First-principles data

hybrid DFT (HSE06) run on Zr12Si4O31F (Cm) finished: theoretical largest spacing between adjacent energy levels near the Fermi level = 4.635 eV, theoretical energy gap between occupied and unoccupied states = 0.901 eV, max. atomic spin moment m_s = 0.473 μ_B
r2SCANh run on anti-K2NiF4-type K4OBr2, S atom occupying a Br lattice site, 1 in every 10 substituted (remark: doubtful: a hybrid seldom loses a moment, so this one has probably kept a false state from its start) finished: theoretical largest spacing between adjacent energy levels near the Fermi level = 2.449 eV, theoretical energy gap between occupied and unoccupied states = 0.000 eV, total spin magnetic moment of the cell = 0.000 μ_B, max. atomic spin moment m_s = 0.187 μ_B
DFT (r2SCAN) run on strontium dialuminate (No. 15), Se atom occupying an O lattice site (site 4 of 4), 1 in every 14 substituted finished: theoretical largest spacing between adjacent energy levels near the Fermi level = 3.858 eV, theoretical energy gap between occupied and unoccupied states = 3.858 eV; vs lab value: SrAl4O7 (C2/c): optical gap 5.11 eV (powder, doped with 15% Dy3+, combustion synthesis, UV absorption)
LAK run on LiNbO2 (P63/mmc) finished: theoretical largest spacing between adjacent energy levels near the Fermi level = 2.064 eV, theoretical energy gap between occupied and unoccupied states = 1.782 eV
HISS run on In2ScRbCl6 (No. 146) finished: theoretical largest spacing between adjacent energy levels near the Fermi level = 4.708 eV, theoretical energy gap between occupied and unoccupied states = 4.708 eV
hybrid DFT (HSE06) run on Sn2Pb2MgS5 (No. 160) finished: theoretical largest spacing between adjacent energy levels near the Fermi level = 0.304 eV, theoretical energy gap between occupied and unoccupied states = 0.304 eV
r2SCAN+rVV10 run on Ga3Al4P4As3 (R3m), Sb substituting for P (site 2 of 4), 1 in 12 finished: theoretical largest spacing between adjacent energy levels near the Fermi level = 1.576 eV, theoretical energy gap between occupied and unoccupied states = 1.576 eV
TASK run on HgZn2SeTe2 (Pm) finished: theoretical largest spacing between adjacent energy levels near the Fermi level = 1.147 eV, theoretical energy gap between occupied and unoccupied states = 1.147 eV
HISS run on copper zinc silicon selenide (No. 31), In atom occupying a Cu lattice site, 1 in every 8 substituted finished: theoretical largest spacing between adjacent energy levels near the Fermi level = 1.536 eV, theoretical energy gap between occupied and unoccupied states = 1.536 eV; vs lab value: undoped Cu2ZnSiSe4 (wurtz-stannite, Pmn21): band gap 2.2 eV (300 K, indirect)
DFT-LDA run on ZnHgCd2S4 (No. 25), neutral antisite Zn on the Cd sublattice, cell size N_atoms = 32 finished: theoretical largest spacing between adjacent energy levels near the Fermi level = 0.474 eV, theoretical energy gap between occupied and unoccupied states = 0.474 eV
DD-RSH-CAM run on ZrPbSc2O6 (No. 146), neutral vacancy on the Zr sublattice, cell size N_atoms = 70 finished: theoretical largest spacing between adjacent energy levels near the Fermi level = 2.990 eV, theoretical energy gap between occupied and unoccupied states = 2.990 eV
hybrid DFT (HSE06) run on Zn5CdS5Se (No. 8), neutral S interstitial, cell size N_atoms = 36 finished: theoretical largest spacing between adjacent energy levels near the Fermi level = 2.433 eV, theoretical energy gap between occupied and unoccupied states = 2.433 eV
evGW0@r2SCAN run on chalcopyrite-type zinc silicon phosphide finished: theoretical largest spacing between adjacent energy levels near the Fermi level = 1.810 eV, theoretical energy gap between occupied and unoccupied states = 1.810 eV; vs lab value: band gap 2.07 eV (experimental pseudodirect gap quoted from Landolt-Börnstein)
hybrid DFT (HSE06) run on Cd3Pb3S5Se (No. 1) finished: theoretical largest spacing between adjacent energy levels near the Fermi level = 1.553 eV, theoretical energy gap between occupied and unoccupied states = 1.553 eV
HSE06+D3(BJ) run on silicon dichloride (No. 62), neutral antisite Si on the Cl sublattice (site 1 of 2), cell size N_atoms = 24 finished: theoretical largest spacing between adjacent energy levels near the Fermi level = 0.890 eV, theoretical energy gap between occupied and unoccupied states = 0.795 eV, total spin magnetic moment of the cell = 1 μ_B, max. atomic spin moment m_s = 0.361 μ_B
hybrid DFT (HSE06) run on AlGa3Mg2O8 (No. 160) finished: theoretical largest spacing between adjacent energy levels near the Fermi level = 4.995 eV, theoretical energy gap between occupied and unoccupied states = 4.995 eV
DFT (PBEsol) run on AlBN2 (No. 21), Si atom occupying a B lattice site, biaxially strained by +3% in the (110) plane ({100} in cubic notation), 25% replaced by silicon finished: theoretical largest spacing between adjacent energy levels near the Fermi level = 2.620 eV, theoretical energy gap between occupied and unoccupied states = 0.000 eV
hybrid DFT (HSE06) run on Ga5AlAs3Sb3 (Cm), Te substituting for As (site 3 of 3), 1 in 9 finished: theoretical largest spacing between adjacent energy levels near the Fermi level = 0.847 eV, theoretical energy gap between occupied and unoccupied states = 0.000 eV
r2SCAN+rVV10+SOC run on Sn4Zn6Mg2SO15 (No. 8) finished: theoretical largest spacing between adjacent energy levels near the Fermi level = 1.762 eV, theoretical energy gap between occupied and unoccupied states = 1.762 eV
DFT (r2SCAN) run on Y2C3N6 (C2/m), Cl substituting for N (site 3 of 3), 2.78% Cl finished: theoretical largest spacing between adjacent energy levels near the Fermi level = 2.644 eV, theoretical energy gap between occupied and unoccupied states = 2.644 eV
r2SCAN+rVV10 run on indium disilicate (No. 12), Ge atom occupying an In lattice site, 1 in every 6 substituted finished: theoretical largest spacing between adjacent energy levels near the Fermi level = 2.257 eV, theoretical energy gap between occupied and unoccupied states = 0.362 eV
DFT (PBEsol) run on Ba2CaSnTe4 (P2/m), neutral Te vacancy (next to 3 Ba, 2 Ca and 1 Sn), 32-atom cell finished: theoretical largest spacing between adjacent energy levels near the Fermi level = 0.957 eV, theoretical energy gap between occupied and unoccupied states = 0.218 eV
DSH run on sulfur (No. 154), substitutional Cd (site 1 of 2), 3.7% Cd doping finished: theoretical largest spacing between adjacent energy levels near the Fermi level = 2.859 eV, theoretical energy gap between occupied and unoccupied states = 2.859 eV; vs lab value: undoped S (native sulfur, Fddd): band gap 2.6 eV (approximate)
revPBE0 run on α-zinc orthovanadate, Ir atom occupying a vanadium lattice site, 1 in every 4 substituted finished: theoretical largest spacing between adjacent energy levels near the Fermi level = 3.254 eV, theoretical energy gap between occupied and unoccupied states = 3.254 eV; vs lab value: undoped Zn3V2O8 (Cmce): band gap 2.96 eV (powder, UV-vis absorption edge with integrating sphere)
DFT (r2SCAN) run on SrCaSn2O6 (Pmn21), V substituting for Sn, 1 in 8 (remark: doubtful) finished: theoretical largest spacing between adjacent energy levels near the Fermi level = 1.728 eV
hybrid DFT (HSE06) run on NaTl3Cu4Te2O12 (C2/m), Sb substituting for Cu, 1 in 8 (remark: not the ground state) finished: theoretical largest spacing between adjacent energy levels near the Fermi level = 1.700 eV, theoretical energy gap between occupied and unoccupied states = 0.026 eV, total spin magnetic moment of the cell = 6 μ_B, max. atomic spin moment m_s = 0.722 μ_B
hybrid DFT (HSE06) run on Cd7Se3Te4 (No. 1) finished: theoretical largest spacing between adjacent energy levels near the Fermi level = 1.314 eV, theoretical energy gap between occupied and unoccupied states = 1.314 eV
DFT (r2SCAN) run on Ga3P2As (No. 9), neutral Cu interstitial defect, cell size N_atoms = 36 finished: theoretical largest spacing between adjacent energy levels near the Fermi level = 1.235 eV, theoretical energy gap between occupied and unoccupied states = 0.000 eV
r2SCANh run on TiS2 (I41/amd), Sn substituting for Ti, 1 in 8 finished: theoretical largest spacing between adjacent energy levels near the Fermi level = 0.477 eV, theoretical energy gap between occupied and unoccupied states = 0.477 eV; vs lab value: undoped TiS2 (1T, P-3m1): band gap 0.17 eV
r2SCAN+rVV10 run on wolframite-type magnesium molybdate (No. 13), Pd atom occupying a Mo lattice site, 1 in every 4 substituted (remark: doubtful) finished: theoretical largest spacing between adjacent energy levels near the Fermi level = 1.304 eV; vs lab value: MgMoO4 (C2/m): optical gap 4.97 eV (the energy at which the edge's Urbach tails converge, from 100 to 500 K, by optical absorption, on a single crystal)
hybrid DFT (HSE06) run on ScSr2SbO6 (No. 87) finished: theoretical largest spacing between adjacent energy levels near the Fermi level = 5.651 eV, theoretical energy gap between occupied and unoccupied states = 5.651 eV
hybrid DFT (HSE06) run on CrVO4-type indium phosphate, Ge atom occupying an In lattice site, 1 in every 6 substituted finished: theoretical largest spacing between adjacent energy levels near the Fermi level = 2.119 eV, theoretical energy gap between occupied and unoccupied states = 0.992 eV, total spin magnetic moment of the cell = 1 μ_B, max. atomic spin moment m_s = 0.295 μ_B; vs lab value: undoped InPO4 (orthorhombic, Cmcm): band gap 4.5 eV